Formula & Space group & Functional & Result & expt. \\
\hline
ThPt5Sn & R-3m & r2SCAN & mean atomic volume 19 Å3/atom & - \\
AuIn & Cmcm & r2SCAN & ρ 12.28 g/cm^3; crystal binding energy relative to isolated atoms 3.18 eV atom⁻¹; density of states at the Fermi energy 0.29 per eV per atom & - \\
NaLi2Au4 & I4/mmm & r2SCAN & mean atomic volume 18 Å3/atom & - \\
GdTeCl & Pmmn, no. 59 & r²SCAN+rVV10 & ρ 5.26 g/cm^3; energy above the lowest-energy combination of other phases 61 meV per atom; crystal binding energy relative to isolated atoms 4.75 eV atom⁻¹ & - \\
TiBeN₂ & C2/m, no. 12 & r²SCANh & calculated band gap 1.4 eV & - \\
GaInMnS₄ & P3m1, no. 156 & r2SCAN & E_f -0.8 eV atom⁻¹ & - \\
MoHfTe₂S₂ & P3m1, no. 156 & r2SCAN & energy above the lowest-energy combination of other phases 7 meV per atom; density of states at the Fermi energy 0.09 per eV per atom & - \\
CaAuP & P63/mmc & r2SCAN & ρ 7.13 g/cm^3; energy above the lowest-energy combination of other phases -86 meV per atom; crystal binding energy relative to isolated atoms 3.98 eV atom⁻¹; density of states at the Fermi energy 0.053 per eV per atom & - \\
Tl₂Au₃Te₂ & R3̄m, no. 166 & r²SCAN+rVV10 & magnetic moment per atom 0.0 Bohr magnetons per atom & - \\
Bi₂Pb₃Te₆ & R3̄m, no. 166 & r²SCAN+rVV10 & area-normalized exfoliation energy 18.5 meV/Å²; ionisation energy of a free-standing layer 5.38 eV; net sheet magnetisation of a free-standing layer 0 μB per nm²; calculated difference between the minimum direct gap and the fundamental band gap of the freestanding monolayer 0.00 eV; calculated bandgap difference ΔE_g (isolated layer minus bulk crystal) 0.22 eV & - \\
VNS4 & P-1 & r²SCAN+rVV10 & magnetic moment per atom 0.0 Bohr magnetons per atom & - \\
ZrMg₂Br₆ & P2₁/m, no. 11 & r²SCAN+rVV10 & ρ 4.34 g/cm^3; energy above the lowest-energy combination of other phases 20 meV per atom; crystal binding energy relative to isolated atoms 3.68 eV atom⁻¹ & - \\
Hg₂Mg₃Li₄ & C2/m, no. 12 & r2SCAN & ρ 4.98 g/cm^3; energy above the lowest-energy combination of other phases 28 meV per atom; crystal binding energy relative to isolated atoms 1.61 eV atom⁻¹; density of states at the Fermi energy 0.30 per eV per atom & - \\
cesium telluride & Fm3̄m, no. 225 & r2SCAN & high-frequency dielectric constant ε_∞ (r2SCAN) 3.29 & - \\
Be₂NH & R3̄m, no. 166 & r2SCAN & calculated band gap 4.1 eV & - \\
Ga₄YLa₂Cl & I4/mcm, no. 140 & PBE & mean atomic volume 23 Å3/atom & - \\
Mn₃Ca₂Sb₂O₁₂ & R3̄, no. 148 & r2SCAN & mean atomic volume 12 Å3/atom & - \\
sodium hexatitanate & C2/m, no. 12 & r2SCAN & magnetic moment per atom 0.0 Bohr magnetons per atom & - \\
ScYbLa₂O₆ & P2₁/c, no. 14 & r2SCAN & magnetic moment per atom 0.1 Bohr magnetons per atom & - \\
BeZnS₂ & I4̄2d, no. 122 & PBE & B_0 81 GPa & - \\
AgCuSc & P4/nmm, no. 129 & r2SCAN & mean atomic volume 17 Å3/atom & - \\
dolomite-type barium titanium borate & - & r²SCAN+U & ρ 4.17 g/cm^3; energy above the lowest-energy combination of other phases -15 meV per atom & - \\
CaGe₂O₅ & P1̄, no. 2 & evGW0 from r²SCAN & E_g^dir (evGW₀) 5.83 eV & - \\
Mn₂HfSi₂ & Pbcm, no. 57 & r2SCAN & ρ 8.26 g/cm^3; crystal binding energy relative to isolated atoms 4.97 eV atom⁻¹; density of states at the Fermi energy 0.59 per eV per atom & - \\
Ni₂FeCr & I4/mmm, no. 139 & r2SCAN & E_f 0.0 eV atom⁻¹ & - \\
As₃SeS₅I & P1, no. 1 & r²SCAN+D4 & mean atomic volume 29 Å3/atom & - \\
CoAgS₂ & R3̄m, no. 166 & r²SCAN+rVV10 & E_f -0.4 eV atom⁻¹ & - \\
WHf₂O₇ & C222₁, no. 20 & PBE & E_f -2.9 eV atom⁻¹ & - \\
C₆HO₆N₃Br₂ & C2, no. 5 & r²SCAN+D4 & mean atomic volume 14 Å3/atom & volume 14.61 Å³/atom (296 K, diffraction) \\
Al₂OsRe & P4/nmm, no. 129 & r2SCAN & E_f -0.5 eV atom⁻¹ & - \\
SiAs2O4F2 & P-1 & PBE & mean atomic volume 18 Å3/atom & - \\
AgTeI & P4₁, no. 76 & HSE06 & calculated direct band gap 1.49 eV & - \\